Calculated properties

When the (0 1 0) face of calcium gold tin nitride Ca4AuSnN2 (No. 38) (5.2 Å thick film) is calculated with r2SCAN, the average nearest-neighbor distance ⟨dNN⟩ is 2.413 Å, the separation of the film's two opposite outermost atomic planes is 3.770 Å and the minimum atomic pair distance r_min is 2.200 Å.

When intermetallic ZrRuAl (No. 157) is calculated with HSE12, the mean density of states in a window of roughly ±0.4 eV centred on EF is 0.507 states/eV per atom.

We ran optPBE-vdW on In_{Ge} (next to 1 Ga and 2 Ge) in calcium gallium germanide Ca3Ga2Ge4 (No. 12) (substitution level 1/12) (remark: doubtful: it includes the strain energy of another functional's geometry) and found that its substitution energy E_sub is 0.41 eV.

When Pb4Sn4SeTe7 (No. 8) is calculated with PBEsol, the theoretical energy of the lowest unoccupied state relative to the highest occupied state is 0.152 eV.

When the (0 1 0) face of intermetallic PtPdIn (No. 12) (8.2 Å thick film) is calculated with PBEsol, the mean density of states in a window of roughly ±0.2 eV centred on EF is 0.472 states/eV per atom.

When KMoPO5Cl (No. 129) is calculated with HSE06 (remark: doubtful), the theoretical width of the largest electronic gap close to EF is 2.549 eV.

When intermetallic SrNi2Ga2 (No. 129) is calculated with PBEsol, the V/N is 17.2 Å³/atom.

When the (0 0 1) face of titanium copper oxide Ti3Cu2O (No. 213) (5.0 Å thick film) is calculated with r2SCAN+rVV10, the surface energy is 2.48 J/m^2.

We ran PBEsol on Au_{Ga} in D019 Fe3Ga (substitution level 1/6) and found that its mean density of states in a window of roughly ±0.4 eV centred on EF is 0.946 states/eV per atom, its near-EF spin polarization is -3.49 %, its net μ_spin per cell is 38.79 Bohr magnetons and its highest spin magnetic moment among all atomic sites is 2.226 Bohr magnetons.

When the (0 0 1) face of yttrium titanium fluoride YTiF6 (No. 225) (8.2 Å thick film) is calculated with HSE06, the IP is 6.23 eV.

In experiments on Mn (I-43m), the ordered moment is 1.99 μB (α, for Mn, site II, noncollinear antiferromagnetic state, Freeman-Watson form factor, neutron diffraction). When Mn (No. 217) is calculated with r2SCAN (remark: doubtful), the mean density of states in a window of roughly ±0.4 eV centred on EF is 0.838 states/eV per atom, the near-EF spin polarization is -6.41 % and the highest spin magnetic moment among all atomic sites is 4.247 Bohr magnetons.

Experimentally, Mg2Si (Fm-3m) has a band gap of 0.77 eV (extrapolated to 0 K). We ran HSE12s on β-Mg2Si and found that its theoretical electronic band gap is 0.49 eV.

When intermetallic CrIr5 (No. 65) is calculated with r2SCAN+SOC, the mean density of states in a window of roughly ±0.2 eV centred on EF is 0.705 states/eV per atom, the highest spin magnetic moment among all atomic sites is 2.209 Bohr magnetons and the maximum on-site orbital magnetic moment (absolute value) is 0.074 Bohr magnetons.

We ran HSE06 on Ir substituting for In in AuIn2 (Fm-3m) (1 in 16) (remark: doubtful) and found that its mean density of states in a window of roughly ±0.4 eV centred on EF is 0.325 states/eV per atom.

When Cd5ZnS4Se2 (No. 25) is calculated with vdW-DF, the V/N is 27.1 Å³/atom.

We ran r2SCAN on Zn_{Al} (site 3 of 4) in intermetallic Ti2TaAl9 (No. 2) (substitution level 1/18) and found that its cell length a is 5.064 Å, its unit cell dimension b is 5.408 Å, its lattice parameter c is 7.403 Å, its avg. dopant–NN distance (12 neighbors) is 2.811 Å and its relative change in volume per atom is -0.037 %.